First-principles data

crystal	symmetry	system	theory	result	experimental value
hawleyite (CdS)	-	-	DFT (PBE)	volume per atom 25.9 Å³/atom	volume 24.81 Å³/atom (diffraction)
2H-SiC	-	wurtzite starting geometry	DFT (r2SCAN)	volume per atom 10.4 Å³/atom	volume 10.34 Å³/atom (diffraction)
hafnium tungsten aluminum carbide (Hf3WAl2C2)	P3m1, trigonal	-	DFT (r2SCAN)	enthalpy of formation -0.61 eV/atom	-
HfZrCO	P4/mmm	-	SevenNet-0 (machine-learned potential)	enthalpy of formation -1.68 eV/atom	-
KLiSe	P4/nmm	-	DFT-LDA	computed electronic band gap 2.40 eV	-
HfMoC	P3m1	-	DFT (r2SCAN)	enthalpy of formation -0.51 eV/atom	-
cubic BAs	-	biaxial ε∥ = -1.2%, (111) plane	DFT (r2SCAN)	electron effective mass 0.29 m_e	-
tetragonal PbTiO3	P4mm, tetragonal	-	hybrid DFT (HSE06)	computed Eg (direct) 3.701 eV	-
stishovite (SiO2)	-	-	DFT (PBEsol)	volume per atom 7.9 Å³/atom	volume 7.75 Å³/atom (diffraction)
Ga2AlPSb2	I-4m2, tetragonal	keeping the Ga2AlPAs2 lattice	PBE+D2	hole effective mass mh* harmonically averaged over directions 0.187 m_e	-
TaNbRu2 intermetallic	P4/mmm, tetragonal	-	DFT (PBEsol)	enthalpy of formation -0.26 eV/atom	-
GeSiC2	P-4m2, tetragonal	ε = +1% along [001], all other strain components zero	HSE06@PBE	computed electronic band gap 2.32 eV	-